First-principles data

We ran evGW0@r2SCAN on C2N2S3 in Pnma (under an applied pressure of 4 GPa) and found that its calculated bandgap energy is 4.6 eV.
When RuMo3Nb4 in Pmmm ((001)-plane biaxial strain: +2%) is calculated with r²SCAN, the calculated bandgap energy is 0.0 eV.
When rutile tin dioxide (ε_biax = -2.25% in the (100) plane, all other strains zero) is calculated with HSEsol, the calculated bandgap energy is 3.4 eV. In the lab, unstrained SnO2 (P42/mnm) shows a band gap of 3.6 eV (bulk).
When orthorhombic dicalcium stannide is calculated with HSE06, the calculated bandgap energy is 0.4 eV. Experiment gives it a band gap of 0.9 eV (298 K, from conductivity slope or optical absorption edge, not stated which).
We ran TPSS on TiCu2Rb2S4 in P4_2/mcm (ε_biax = +1% in the (001) plane, all other strains zero) and found that its calculated bandgap energy is 1.8 eV. Experiment gives unstrained TiCu2Rb2S4 (P42/mcm) a band gap of 2.19 eV (optical absorption).
When C2Br3N in P2_1/c (under an applied pressure of 1.5 GPa) is calculated with B3LYP, the calculated bandgap energy is 4.7 eV.
When MgHg2STe2 in I-4m2 ((110)-plane biaxial strain: -1%) is calculated with r²SCAN, the calculated bandgap energy is 0.6 eV.
When AcLi2NaP2 in P-3m1 (uniaxial strain ε = +0.8% along [0001]) is calculated with HSE12, the calculated bandgap energy is 1.7 eV.
When Ni6FeW in P4/mmm is calculated with PBEsol, the calculated bandgap energy is 0.0 eV.
We ran HLE16 on Al4Si2SeS in P1 and found that its calculated bandgap energy is 0.9 eV.
We ran AM05 on Hg3Ni6V2Ta in Cmmm (fixed TaV2Ni6Zn3 cell) and found that its calculated bandgap energy is 0.0 eV.
We ran HSE06 on Ni4PdCoPt2Si4 in Amm2 and found that its calculated bandgap energy is 0.0 eV.
We ran revTPSS on InRhRuHf in P-43m ((111)-plane biaxial strain: +3%) and found that its calculated bandgap energy is 0.0 eV.
We ran N12-SX on Ni2Ir3La in P6/mmm and found that its calculated bandgap energy is 0.0 eV.
When MgSnPbSe3 in P2_1/m is calculated with PBE0, the calculated bandgap energy is 2.1 eV.
We ran rVV10 on SiMnSe4 in C2/m and found that its calculated bandgap energy is 0.0 eV.